Computed values

Ge3Te4 (space group R-3m)
functional: DFT (LDA)
volume: 26.4 Å3/atom

LaTaO4 (space group I41/a)
functional: vdW-DF2
volume: 15.3 Å3/atom
expt.: LaTaO4 (Cmc21): volume = 13.70 Å³/atom (diffraction)

PdPt2Se2Te4 (space group Cm)
functional: rVV10
volume: 24.8 Å3/atom

CeNaSe2 (space group R-3m)
functional: MACE-MPA-0+D3(BJ) (machine-learned potential)
volume: 26.3 Å3/atom

HgIrMoNi (space group I4/mmm)
functional: PET-OMat-S (machine-learned potential)
volume: 15.5 Å3/atom

HfKO3 (space group C2/m)
functional: MACE-MPA-0+D3(BJ) (machine-learned potential)
volume: 14.3 Å3/atom

Pd4Au3Sn2 (space group C2/m)
functional: PET-OMat-S (machine-learned potential)
volume: 17.5 Å3/atom

Mo2P (space group I4/mcm)
functional: PET-OMat-S (machine-learned potential)
volume: 14.2 Å3/atom

CoCuPt2 (space group P4/mmm)
functional: DFT-PBEsol
volume: 13.1 Å3/atom

Cu4Si4Y3 (space group Immm)
functional: DFT-PBEsol
volume: 16.3 Å3/atom

BTi2 (space group C2/m)
functional: HISS
volume: 12.7 Å3/atom

Al3Ti2Zn (space group Cmmm)
functional: DFT-PBEsol
volume: 15.3 Å3/atom

C2Zr3 (space group R-3m)
functional: SevenNet-l3i5 (machine-learned potential)
volume: 15.8 Å3/atom

Ba5Lu4O10SrTe2 (space group I4mm)
functional: DFT-PBEsol
volume: 19.6 Å3/atom

Ag3InSn2 (space group Cmcm)
functional: DFT-r2SCAN
volume: 22.4 Å3/atom

WSnS3Te (space group Imm2)
functional: DFT-PBEsol
volume: 25.5 Å3/atom

Bi2NTi6 (space group P-3m1)
functional: r2SCAN+rVV10+SOC
volume: 16.5 Å3/atom

AlPdTiZn (space group F-43m)
functional: PET-OMAD-S (machine-learned potential)
volume: 14.6 Å3/atom

SSc5Se4 (space group I4/m)
functional: r2SCAN+SOC
volume: 19.9 Å3/atom

Sr3LaNi8 (space group R3m)
functional: SevenNet-0 (machine-learned potential)
volume: 16.8 Å3/atom

Au6GaMg5 (space group Immm)
functional: DFT-PBEsol
volume: 17.1 Å3/atom

AuPSr (space group P2_13)
functional: DFT-r2SCAN
volume: 24.2 Å3/atom

TeTi2 (space group I4/mmm)
functional: DFT-PBEsol
volume: 17.7 Å3/atom

RbKMg2Bi2 (space group P4mm)
functional: WC
volume: 34.5 Å3/atom